Calculated properties

Janus SnSSe (P3m1, #156), 2D form, 4 layers by PBE+D3(BJ) (remark: doubtful) => CBM depth below vacuum 5.02 eV
In4AlP4Sb (I-4), (100) surface, 14.0 Å film by DFT-PBEsol => nearest-neighbor distance averaged over all atoms 2.491 Å, film thickness (nucleus to nucleus) 13.26 Å, shortest interatomic distance 2.266 Å
tin disulfide (Fd-3m, #227), (0 0 1) surface plane, 7.8 Å film by PBE+D3 => ionization energy 5.97 eV; vs experiment: SnS2 (2H polytype, hexagonal layered, P-3m1): ionisation energy = 6.44 eV (single crystal, (001) face, 300 K, XPS valence band and secondary electron cut-off)
TiTa2N3 (I4/mmm, #139) by DFT (LDA) (remark: doubtful: it includes the strain energy of another functional's geometry) => E_f -1.60 eV atom⁻¹